First-principles data

| crystal | space group | system | functional | remark | result | measured |
|---|---|---|---|---|---|---|
| NiAg | #166 | +3% equibiaxial strain in (112̄0), other strain components zero | SevenNet-l3i5 (machine-learned potential) | - | elastic strain energy 21.55 meV/atom; mean in-plane stress σ_∥ (positive = tensile) 7.180 GPa | - |
| ZnCdTe₂ | #115 | - | HSE06@PBE | - | calculated minimum vertical band gap 1.691 eV | - |
| Sb₂Se₂Te | #166 | biaxially strained by +1% in the (0001) plane | PBE+D3(BJ) | doubtful: the gap is so narrow that the bands may be crossed or inverted | calculated bandgap 0.11 eV | - |
| MgZn₂O₃ | #44 | biaxially strained by +0.8% in the (001) plane | PET-OMAD-S (machine-learned potential) | - | elastic strain energy 0.475 meV/atom; mean in-plane stress σ_∥ (positive = tensile) 0.790 GPa | - |
| Ag₅CuSn₂ | #25 | +3% equibiaxial strain in (001), other strain components zero | DFT-PBEsol | - | calculated bandgap 0.00 eV | - |
| iron (Fe) | #139 | - | MEAM (force field) | - | cell volume per atom 11.7 Å^3/atom | Fe (Im-3m): volume = 11.64 Å³/atom (10 K, diffraction) |
| rock-salt LiCl | Fm-3m | - | PET-OMAD-S+D3(BJ) (machine-learned potential) | - | formation enthalpy -1.99 eV/atom | formation enthalpy = -409 kJ/mol (298 K, thermochemical tables) |
| 1T-palladium ditelluride | - | - | rev-vdW-DF2 | - | DOS near E_F (about ±0.2 eV) 0.480 states/eV per atom; mean carrier speed at the Fermi energy 6.875 10⁵ m/s; isotropically averaged Drude plasma energy 5.552 eV; Drude plasma frequency for light polarized in the basal plane 5.742 eV; Drude plasma frequency for light polarized along c 5.151 eV; direction-averaged ρλ 13.15 10⁻¹⁶ Ω m² | plasma energy = 4.5 eV (in the basal plane, 10 K, infrared reflectivity), plasma energy = 4.5 eV (roughly, in the basal plane, at a low temperature, from the optical conductivity's spectral weight, on a single crystal) |
| Y₂ScAlN₄ | #10 | under 2 GPa pressure | DFT-PBEsol | doubtful: the gap is so narrow that the bands may be crossed or inverted | calculated minimum vertical band gap 0.125 eV | - |
| HfSi₂N₄ | #122 | - | LAK | doubtful: it includes the strain energy of another functional's geometry | formation enthalpy -1.32 eV/atom | - |
| BaSrHfPbO₆ | #25 | - | hybrid DFT (HSE06) | - | calculated bandgap 2.82 eV | - |
| Mn₄AuZn₃ | #123 | under uniaxial strain of -1% in the [100] direction | LDA (VWN) | - | DOS near E_F (about ±0.2 eV) 0.733 states/eV per atom; spin polarization P close to the Fermi level -34.18 %; largest atomic spin magnetic moment 3.490 Bohr magnetons | - |
| Ga₃N₂Sb | #156 | - | DFT-PBE | - | calculated bandgap 0.00 eV | - |
| Ge₂Sb₂SeSTe₃ | #8 | under 4 GPa pressure | DFT (r2SCAN) | - | unit-cell edge length a 12.87 Å; b-axis lattice constant 5.730 Å; c-axis lattice parameter 9.139 Å; calculated density 6.085 g/cm^3; mean NN distance 2.679 Å; shortest center-to-vertex distance in the S coordination polyhedron 2.560 Å | - |
| HfWN2 | P-6m2 | - | PET-OMat-S (machine-learned potential) | - | single-crystal elastic constant C44 171.6 GPa; ν (Hill average) 0.243; longitudinal wave velocity of the polycrystalline aggregate 6.172 km/s; aggregate shear-wave velocity V_S 3.596 km/s; Debye temperature from elastic wave velocities 533.7 K | - |
| AuAg₃In₄ | #156 | under uniaxial strain of +1.6% in the [0001] direction | DFT-PBEsol | - | DOS near E_F (about ±0.2 eV) 0.312 states/eV per atom; elastic strain energy 1.227 meV/atom; uniaxial normal stress (compression negative) 1.105 GPa | - |